rhombohedral Ga5P2As2Sb (R3m) by PET-OMAD-S (machine-learned potential) => volume 23 Å³/atom
PrAlO2S (P4/mmm), on the lattice of PrTiO2S by PBE => degree of spin polarisation around EF 97.07 %, maximum local spin moment 1.961 μB
monoclinic Sb2Se3 (C2/m) by LDA => formation energy from the elements -0.2 eV per atom [expt.: Sb2Se3 (orthorhombic, Pnma): formation enthalpy = -127.6 kJ/mol (298 K)]
monoclinic WS2 (P21/c), -2% strain applied along the [001] axis by GFN1-xTB (tight binding) => average DOS within approximately ±0.4 eV of the Fermi level 0.220 states/eV per atom, strain-induced change in total energy 3.558 meV per atom, σ (uniaxial, tension positive) -3.642 GPa
monoclinic Ga7BP8 (Pm) by PET-OMAD-S (machine-learned potential) => elastic-constant Debye temperature TD 445.8 K
monoclinic CoFeO2 (P2/m), -0.75% biaxial strain parallel to (100) by PBEsol => volume 9 Å³/atom
monoclinic SiGe (C2/c) by MS2 => direction-averaged hole mass mh (harmonic mean) 0.192 m₀
trigonal Zr2ThO6 (P-31m) by r2SCAN => formation energy from the elements -3.8 eV per atom
NiF2, ultrathin sheet by PW91+U => CBM depth below vacuum 4.1 eV
rhombohedral Al3GaAs3P (R3m) by r2SCAN => formation energy from the elements -0.6 eV per atom
alpha2-GaTi3, +4.5% shear deformation between [11-20] and [0001] by WC => theoretical bandgap energy 0.0 eV
orthorhombic ReNbB (Fmmm) by r2SCAN => average DOS within approximately ±0.2 eV of the Fermi level 0.643 states/eV per atom
MoTe2, sheet by LDA => ionization potential (IP) 5.2 eV
MgLa3 (Pm-3m) by r2SCAN => volume 34 Å³/atom
TaNb5N6 (P-62m), +1.6% biaxial strain in the (0001) plane by LDA => volume 11 Å³/atom
tetragonal Ni2LaGe2 (I4/mmm) by LDA => average DOS within approximately ±0.2 eV of the Fermi level 0.833 states/eV per atom
Ag2TaNbO6 (R3), -2% biaxial strain in the (11-20) plane by PET-OMAD-S+D3(BJ) (machine-learned potential) => volume 12 Å³/atom
trigonal Al2AsSb (P3m1) by LDA (VWN) => theoretical smallest valence-to-conduction band gap at the same k-point 0.146 eV
hexagonal CaLiP (P-62m), (0001) biaxial strain, ε∥ = +2%, ε⊥ = 0 by AM05 => direction-averaged hole mass mh (harmonic mean) 0.320 m₀, strain-induced change in total energy 5.248 meV per atom, average of the two in-plane principal stresses (tension taken as positive) 2.165 GPa
trigonal Mg3H4O5 (P-3m1) by LDA => volume 8 Å³/atom
monoclinic H2CdGeO4 (Pm), -0.5% biaxial strain parallel to (001) by HSE06@PBE => theoretical smallest valence-to-conduction band gap at the same k-point 3.168 eV
rhombohedral Ge2SnN4 (R3m) by PET-OMAD-S (machine-learned potential) => formation energy from the elements 0.0 eV per atom
tetragonal Al5P3As2 (I-4m2) by LAK => theoretical bandgap energy 2.2 eV
monoclinic Y2GeSiO7 (Cm), +1.5% biaxial strain parallel to (010) by LAK => theoretical bandgap energy 4.8 eV
orthorhombic Mo3WS8 (Pmm2), -1% biaxial strain parallel to (010) by optB86b-vdW => theoretical smallest valence-to-conduction band gap at the same k-point 1.466 eV
ZnIn2P2I2 (R3m), on the lattice of ZnIn2P2Br2 by rVV10 => mean NN distance 2.638 Å, first-shell ⟨d⟩ at the I site 3.070 Å
GeS, ultrathin sheet by LAK (remark: doubtful: it relaxed to a cell whose proportions differ from the given one's by over 8%; without LO-TO splitting) => highest-frequency Γ mode without LO–TO splitting 361 cm^-1
tetragonal Ba2SeS (P4/mmm), +1.2% biaxial strain parallel to (001) by GW (G0W0 from LDA) => theoretical bandgap energy 3.1 eV
rhombohedral FeBiO3 by PBE => volume 13 Å³/atom [expt.: volume = 12.46 Å³/atom (298 K, diffraction)]
NaPF6 (R-3) by SevenNet-0 (machine-learned potential) => formation energy from the elements -2.7 eV per atom
monoclinic Ge9Si7 (Pm), -1.2% biaxial strain parallel to (100) by PBEsol => longest center-to-vertex distance in the Si coordination polyhedron 2.402 Å, strain perpendicular to the (100) plane 0.633 %
monoclinic Ga2O3 by SevenNet-0+D3(BJ) (machine-learned potential) => formation energy from the elements -2.0 eV per atom [expt.: formation enthalpy = -1089 kJ/mol (298.15 K)]